Calculated properties

PBEsol gives NaLi2BN2 (I4/mmm) a mean atomic volume of 10.4 Å^3/atom.
PET-OMat-S (machine-learned potential) gives HfMoSn2S8 (C2/m) (-0.75% biaxial strain in the (010) plane) a mean atomic volume of 23.5 Å^3/atom.
r²SCAN+rVV10 gives molybdenum(III) fluoride (R$\bar{3}$c) (remark: not the ground state; doubtful: it relaxed to a cell whose proportions differ from the given one's by over 8%) a mean atomic volume of 13.3 Å^3/atom. When it is measured, the volume is 14.10 Å³/atom (diffraction).
SevenNet-0 (machine-learned potential) predicts that TiMoNbIr (F$\bar{4}$3m) has a mean atomic volume of 15.9 Å^3/atom.
BEEF-vdW predicts that TlGa2AlAs4 (I-42m) has a mean atomic volume of 25.9 Å^3/atom.
PET-OMAD-S (machine-learned potential) predicts that Ag$_5$Sn (P2/m) has a mean atomic volume of 17.6 Å^3/atom.
PBEsol predicts that InAlTe2 (I4/mcm) has a mean atomic volume of 29.0 Å^3/atom.
B1WC gives cubic Rb2NaRhF6 (rubidium sodium rhodium fluoride) (No. 225) a mean atomic volume of 15.1 Å^3/atom. Measurements on Rb2NaRhF6 (Fm-3m) find a volume of 15.31 Å³/atom (diffraction).
PBEsol predicts that Fe$_7$Al$_2$ (P$\bar{3}$m1) (+2.4% biaxial strain in the (0001) plane) has a mean atomic volume of 11.8 Å^3/atom.
HSE06 predicts that Pb$_6$Se$_3$TeS$_2$ (C2/m) has a mean atomic volume of 29.3 Å^3/atom.
SevenNet-0 (machine-learned potential) predicts that NbAl (Fd$\bar{3}$m) has a mean atomic volume of 17.6 Å^3/atom.
PBEsol predicts that Ra2LaMoO6 (Fm-3m) has a mean atomic volume of 16.1 Å^3/atom.
r2SCAN gives K2CaCd2Te4 (C2/m) a mean atomic volume of 35.2 Å^3/atom.
PET-OMat-S (machine-learned potential) gives ordered MgSe$_{0.5}$S$_{0.5}$ (P$\bar{4}$m2) (2 + 2 superlattice) a mean atomic volume of 25.0 Å^3/atom.
MACE-MPA-0+D3(BJ) (machine-learned potential) gives BaZrAs$_2$O$_8$ (P$\bar{3}$) a mean atomic volume of 15.7 Å^3/atom.
HSE06 gives ordered Cd$_{0.5}$Zn$_{0.5}$S$_{0.5}$Se$_{0.5}$ (P3m1) (-1.6% biaxial strain in the (0001) plane) a mean atomic volume of 23.8 Å^3/atom.
r2SCAN gives TaPd$_2$Al (Cmmm) a mean atomic volume of 15.1 Å^3/atom.
SevenNet-0 (machine-learned potential) predicts that AgBiO$_2$ (C2/m) has a mean atomic volume of 19.0 Å^3/atom.
r2SCAN gives ordered Hf$_{0.25}$Zr$_{0.75}$O$_2$ (C222) a mean atomic volume of 14.3 Å^3/atom.
PET-OMat-S (machine-learned potential) gives Al$_6$PAs$_3$Sb$_2$ (P$\bar{4}$m2) a mean atomic volume of 25.1 Å^3/atom.
AM05 gives Pd5Ag3 (Cmmm) (+1.6% uniaxial strain along [010]) a mean atomic volume of 15.3 Å^3/atom.
LDA predicts that Ti$_3$MgN$_2$ (P6$_3$/mmc) has a mean atomic volume of 12.4 Å^3/atom.
PET-MAD-S 1.6 (machine-learned potential) predicts that HfTaNbC3 (P3m1) (-1.2% biaxial strain in the (11-20) plane) has a mean atomic volume of 11.4 Å^3/atom.
HSE06 gives RaAlInTe$_4$ (I222) (+2.4% uniaxial strain along [100]) a mean atomic volume of 39.1 Å^3/atom.
r2SCAN gives YZrZnCd (I4/mmm) a mean atomic volume of 22.1 Å^3/atom.
MS0 gives V$_4$In$_3$ (P6/mmm) (remark: not the ground state; doubtful) a mean atomic volume of 17.1 Å^3/atom.
LDA predicts that ZrCuIn (F$\bar{4}$3m) has a mean atomic volume of 18.8 Å^3/atom.
PBE0+SOC gives Al$_2$GeS (I$\bar{4}$2d) (-1% biaxial strain in the (110) plane) a mean atomic volume of 21.6 Å^3/atom.
PET-OMat-S (machine-learned potential) gives ordered Si$_{0.5}$Ge$_{0.5}$ (R$\bar{3}$m) (+3% biaxial strain in the (11-20) plane) a mean atomic volume of 23.1 Å^3/atom.
r2SCAN predicts that Zr$_2$PdGe (P4/mmm) has a mean atomic volume of 18.4 Å^3/atom.
PBEsol gives rock salt gallium mononitride (Fm$\bar{3}$m) a mean atomic volume of 9.4 Å^3/atom. Measurements on GaN (P63mc) find a volume of 11.52 Å³/atom (diffraction).
LDA predicts that Al2InP3 (P6322) (-3.6% biaxial strain in the (10-10) plane) has a mean atomic volume of 16.7 Å^3/atom.